- Rb2LaYTe4 (P2/m): SevenNet-0 (machine-learned potential) lowest zone-center optical phonon frequency (negative if imaginary) 24.27 cm-1
- TiFe2AlO6 (P4/mmm): GGA-PBEsol (remark: doubtful) formation enthalpy -1.23 eV atom⁻¹
- BaAg2SiSe2Te2 (Fmm2): WC (remark: doubtful: it includes the strain energy of another functional's geometry) formation enthalpy -0.60 eV atom⁻¹
- Li3AsO4 (P-43n): r²SCAN volume 10.2 Å³/atom
- Rh3NiAl4 (P4/mmm): r²SCAN formation enthalpy -1.03 eV atom⁻¹
- Cs2MoBr5I (I4mm), at the lattice parameters of Rb2MoBr5I: DFT-LDA net magnetic moment μ 0.22 μ_B/atom
- Mg2GeO4 (I-42d): SCAN computed energy gap 3.94 eV; vs measured: Mg2GeO4 (spinel, Fd-3m): optical gap = 5.1 eV (film, spectroscopic ellipsometry)
- Ni2PtAl5 (Imm2): EAM (force field) lowest zone-center optical phonon frequency (negative if imaginary) 94.74 cm-1
- HfPtO4 (I41md): HSE computed direct band gap 2.841 eV
- Mg4IrPtAl2 (P-6m2), (0001) in-plane biaxial strain of -1%: r2SCAN+rVV10 density of states N(E) averaged over approximately E_F ± 0.2 eV 0.384 states/eV per atom
- CaHfSiO5 (C2/c): HSE volume 12.7 Å³/atom
- LaYAl2O6 (Imm2), P = 6 GPa: GGA-PBEsol computed energy gap 4.11 eV
- beta-PbO (Pbcm), +2.4% biaxial strain in the (100) plane: rev-vdW-DF2 volume 20.3 Å³/atom; vs measured: unstrained PbO (Pbcm): volume = 19.30 Å³/atom (diffraction)
- Y3Sc2SiTe5 (C2/m), (010) in-plane biaxial strain of -0.8%: r²SCAN density of states N(E) averaged over approximately E_F ± 0.4 eV 0.293 states/eV per atom, strain energy 1.615 meV/atom, mean in-plane stress (negative in compression) -1.144 GPa
- Ge6Se5Te (C2/m), at 2 GPa: GGA-PBEsol volume 21.5 Å³/atom
- monoclinic Cu2GeS3, applied [001]–[010] shear of +2.25%: SevenNet-0 (machine-learned potential) strain energy 0.663 meV/atom, shear stress τ 0.503 GPa